Computed values

We ran r2SCAN+D3(BJ)+SOC on AlMo7 (space group P4/mmm) and found that its electronic density of states near the Fermi level (within about 0.2 eV) is 0.709 states/eV per atom. When L12-ordered CrPt3 (biaxial ε_∥ = -0.75%, (001) plane) is calculated with LDA, the electronic density of states near the Fermi level (within about 0.2 eV) is 1.139 states/eV per atom, the spin polarisation of the electronic states near the Fermi level is 59.30 %, the maximum local spin moment is 2.640 μB, the E_strain is 1.899 meV/atom and the mean biaxial stress (tension positive) is -2.978 GPa. In the lab, unstrained CrPt3 (Pm-3m) shows an ordered moment of 2.88 μB (for Cr, polarized neutron diffraction). When Ga3IrLa (space group I4mm) is calculated with r²SCAN, the electronic density of states near the Fermi level (within about 0.2 eV) is 0.554 states/eV per atom, the Drude plasma energy ħω_p averaged over directions is 4.894 eV, the ω_p (basal plane) is 5.329 eV, the c-axis unscreened plasma energy is 3.883 eV, the direction-averaged ρλ is 12.53 10⁻¹⁶ Ω m² and the resistivity–mean free path product in the basal plane is 10.27 10⁻¹⁶ Ω m². When Be5Hf (space group P6/mmm) is calculated with MS2, the electronic density of states near the Fermi level (within about 0.2 eV) is 0.241 states/eV per atom. We ran r2SCAN+D3(BJ)-ATM on vanadium digermanide (space group I4/mmm) (shear strain of +1.8% between the [001] and [110] directions) and found that its electronic density of states near the Fermi level (within about 0.2 eV) is 0.402 states/eV per atom, its average Fermi velocity is 5.213 10⁵ m/s, its E_strain is 2.311 meV/atom and its stress in shear is 2.858 GPa. When BCa2Pt (space group R3m) is calculated with rev-vdW-DF2, the electronic density of states near the Fermi level (within about 0.2 eV) is 0.826 states/eV per atom. When C5NbSi3Ta (space group P3m1) (under an applied pressure of 6 GPa) is calculated with r²SCAN (remark: doubtful: the average over energy may be far from the value at the Fermi level itself, and can even change the other way), the electronic density of states near the Fermi level (within about 0.2 eV) is 0.315 states/eV per atom. We ran r²SCAN on MoB (space group I41/amd) (+1.5% shear strain between [110] and [001]) and found that its electronic density of states near the Fermi level (within about 0.2 eV) is 0.321 states/eV per atom, its E_strain is 1.636 meV/atom and its stress in shear is 3.392 GPa. We ran WC on Nb2Ni (space group I4/mcm) (biaxial ε_∥ = +2.4%, (100) plane) and found that its electronic density of states near the Fermi level (within about 0.2 eV) is 1.196 states/eV per atom. We ran r2SCAN+SOC on BaCuSn3 (space group I4mm) (+1% biaxial strain in (100), no Poisson relaxation) and found that its electronic density of states near the Fermi level (within about 0.2 eV) is 0.247 states/eV per atom. We ran vdW-DF2 on palladium diantimonide (space group Pnnm) and found that its electronic density of states near the Fermi level (within about 0.2 eV) is 0.478 states/eV per atom. We ran r²SCAN on AlMg2Pd2 (space group Immm) (uniaxially strained by +1.5% along [001]) and found that its electronic density of states near the Fermi level (within about 0.2 eV) is 0.365 states/eV per atom, its E_strain is 0.910 meV/atom and its applied uniaxial stress (σ > 0 for tension) is 1.196 GPa.